## ordered Sn0.5Si0.5O2 (Cmmm), +1% biaxial strain in the (010) plane
GGA-PBE results
V/N: 10.4 Å3/atom

## SiO2 (Ima2), +1.5% biaxial strain in the (001) plane
PBE+D3 results
V/N: 18.6 Å3/atom
observed: unstrained SiO2 (P3221): volume = 13.03 Å³/atom (diffraction)

## GeSb2SeTe3 (Cm), -3% biaxial strain in the (010) plane
DFT-LDA results
V/N: 27.3 Å3/atom

## PdRb2Te2 (Immm), +1.5% biaxial strain in the (001) plane
GGA-PBE results
V/N: 38.0 Å3/atom

## In2GeSiO7 (Cm), +1.2% biaxial strain in the (010) plane
GGA-PBE results
V/N: 13.1 Å3/atom

## kieserite-type MgH2SeO5, +1.5% uniaxial strain along [010]
GGA-PBE results
V/N: 11.3 Å3/atom

## Sn4Pt (Ccce), -2% biaxial strain in the (001) plane
MACE-MPA-0 (machine-learned potential) results
V/N: 24.0 Å3/atom
observed: unstrained Sn4Pt (Ccce): volume = 23.39 Å³/atom (diffraction)

## Al5Cu3Pt2 (P4/mmm)
EAM (force field) results
remark: doubtful: it relaxed to a cell whose proportions differ from the given one's by over 8%
V/N: 15.0 Å3/atom

## ScLuO3 (P3m1)
GGA-PBEsol results
V/N: 11.8 Å3/atom

## gamma-Si3N4 (Fd-3m)
PET-OMat-S (machine-learned potential) results
V/N: 8.4 Å3/atom
observed: Si3N4 (P63/m): volume = 10.39 Å³/atom (150 K, diffraction)

## L10 NiFe (P4/mmm), -4.5% biaxial strain in the (001) plane
PET-OMat-S (machine-learned potential) results
V/N: 10.3 Å3/atom
observed: unstrained NiFe (P4/mmm): volume = 11.49 Å³/atom (diffraction)

## 2H-AlP
RPBE+D3 results
V/N: 20.6 Å3/atom

## SnNa4O3 (Cc), -2.4% biaxial strain in the (100) plane
GGA-PBEsol results
V/N: 16.1 Å3/atom

## AlGaAs2 (P-4m2), -1.6% biaxial strain in the (001) plane
GFN1-xTB (tight binding) results
V/N: 22.5 Å3/atom

## Zn4S2SeTe (P3m1), P3m1 order with 30% unlike pairs
GGA-PBE results
V/N: 23.3 Å3/atom

## Nb3TaAs2P2 (Pmm2)
GGA-PBEsol results
V/N: 16.3 Å3/atom

## SrCdPb2S6 (I-42m)
SevenNet-l3i5 (machine-learned potential) results
V/N: 28.1 Å3/atom

## Tl3In3LuMg (P-4m2)
PET-OMat-S (machine-learned potential) results
V/N: 26.2 Å3/atom

## delta-TiH2 (Fm-3m)
r²SCAN results
V/N: 7.1 Å3/atom
observed: volume = 7.42 Å³/atom (diffraction)

## ordered Cs0.5K0.5Cl (R-3m), +0.5% biaxial strain in the (0001) plane
MS2 results
V/N: 36.7 Å3/atom

## TiVSi4 (Amm2)
MACE-MPA-0 (machine-learned potential) results
V/N: 13.5 Å3/atom

## CsCl-type IrAl
DFT-LDA results
V/N: 13.1 Å3/atom

## Bi2TiAlO6 (I4/m)
DFT-LDA results
V/N: 11.1 Å3/atom

## AlInGaN3 (P3m1)
GGA-PBE results
V/N: 10.4 Å3/atom